GGA-PBE predicts that Mg1 O6 Zn5 (P3m1) (in the CdZn5O6 lattice) has a calculated lowest direct bandgap of 0.845 eV.
HSE06@PBE predicts that T2-MgAl2C2 ((0001) in-plane biaxial strain of -1.2%) has a calculated lowest direct bandgap of 3.891 eV.
HSE06@PBE predicts that γ-Ge3N4 has a calculated lowest direct bandgap of 3.140 eV.
r²SCAN gives C2 Si1 Ti1 (P63mc) (at 8 GPa) a calculated lowest direct bandgap of 1.261 eV.
HSEsol predicts that Bi1 Na1 O2 (P63/mmc) (in the AgBiO2 lattice) has a calculated lowest direct bandgap of 2.673 eV.
HSE03 gives a 2D sheet of Pt4 S5 Se1 Te2 (in the Sn4S5Te2Se lattice) a calculated lowest direct bandgap of 1.469 eV.
HSE gives InScO3 (P3m1) (-2.4% biaxial strain in the (11-20) plane) a calculated lowest direct bandgap of 3.754 eV.
HSE06@PBE gives calcite-type GaBO3 (R-3c) a calculated lowest direct bandgap of 5.553 eV.
GGA-PBEsol gives O6 Pb2 Ti1 Zr1 (P4/mmm) a calculated lowest direct bandgap of 1.614 eV.
PW91 predicts that WO2Br2 (Pmma) (+1% uniaxial strain along [100]) has a calculated lowest direct bandgap of 0.634 eV.
HSE06@PBE predicts that SnSi7C8 (P3m1) (+1.6% biaxial strain in the (0001) plane, other dimensions held) has a calculated lowest direct bandgap of 3.712 eV.
HSE06@PBE predicts that S1 Se1 W1 (P-6m2) has a calculated lowest direct bandgap of 2.009 eV. As measured, S1 Se1 W1 (alloy, P63/mmc) has an optical gap of 1.77 eV (1 layer, micro-photoluminescence peak).
HSE gives Ge1 Mg2 O6 Ti1 (R3) ((0001) biaxial strain, ε_∥ = -3%, ε_⊥ = 0) a calculated lowest direct bandgap of 5.404 eV.
WC gives Hg1 Te2 Zn1 (P-4m2) ((001) in-plane biaxial strain of +1.5%) (remark: doubtful: the gap is so narrow that the bands may be crossed or inverted) a calculated lowest direct bandgap of 0.116 eV.
HSEsol predicts that In1 N2 Sc1 (P-3m1) has a calculated lowest direct bandgap of 2.083 eV.
DFT-LDA gives B6 N5 P1 (Cm) ((010) in-plane biaxial strain of +2%) a calculated lowest direct bandgap of 1.849 eV.
HSE06@PBE predicts that Al2 La1 O6 Y1 (R32) ((0001) in-plane biaxial strain of -2.4%) has a calculated lowest direct bandgap of 6.456 eV.
HSE06@PBE gives h-BN (+1.6% [1-100] uniaxial strain) a calculated lowest direct bandgap of 4.745 eV. As measured, BN (hexagonal (h-BN), P63/mmc) has a smallest direct gap of 6.45 eV (film, doped, 300 K, photocurrent excitation spectroscopy).
GLLB-SC gives SnGeSSe (Pm) (+2.25% shear strain between [010] and [100]) a calculated lowest direct bandgap of 1.474 eV.
AM05 predicts that Hf1 Mg1 O6 Sr1 Ti1 (F-43m) has a calculated lowest direct bandgap of 1.684 eV.
HSE06@PBE gives Ge2 Hf1 O5 Zn1 (P3m1) a calculated lowest direct bandgap of 2.049 eV.
PBE0@PBE gives BAlN2 (P-6m2) a calculated lowest direct bandgap of 5.078 eV.
HSE gives Hf1 O6 Pb2 Ti1 (Fm-3m) (remark: doubtful: the step to a band edge, which was taken from another method's bands, may not hold here) a calculated lowest direct bandgap of 4.000 eV.
GLLB-SC predicts that Ge4 S1 Se3 (Pm) ((001) biaxial strain, ε_∥ = -3%, ε_⊥ = 0) has a calculated lowest direct bandgap of 0.943 eV.
GGA-PBE predicts that O6 Pb1 Sn1 Zr2 (Pmm2) has a calculated lowest direct bandgap of 1.744 eV.
TASK gives C1 Si1 (P63/mmc) a calculated lowest direct bandgap of 3.064 eV. Experimentally, C1 Si1 (3C, F-43m) has a smallest direct gap of 6.0 eV (298 K).
PBE0 predicts that Co1 S1 Sb1 (P213) (-1.5% [001] uniaxial strain) (remark: doubtful: the step to a band edge, which was taken from another method's bands, may not hold here) has a calculated lowest direct bandgap of 2.237 eV. When unstrained Co1 S1 Sb1 (Pbca) is measured, the band gap is 0.69 eV (polycrystal, Arrhenius slope of the intrinsic resistivity above 700 K).
GGA-PBEsol predicts that In2GaAlS6 (P-6m2) (at 1 GPa) has a calculated lowest direct bandgap of 0.220 eV.
PBE0@PBE gives Mg1 O3 Sn2 (P4/nmm) a calculated lowest direct bandgap of 3.230 eV.
GLLB-SC gives cubic CsSnBr3 (Pm-3m) (+2% uniaxial strain along [110]) a calculated lowest direct bandgap of 1.406 eV.
GW (G0W0 from PBE) gives cubic Na2S ((001) in-plane biaxial strain of +1%) a calculated lowest direct bandgap of 4.092 eV.
PBE+D4 gives Mg1 O4 Zn3 (R3m) (+2% [1-100] uniaxial strain) a calculated lowest direct bandgap of 1.032 eV. As measured, Mg1 O4 Zn3 (alloy, P63mc) has a band gap of 3.83 eV (film, optical absorption).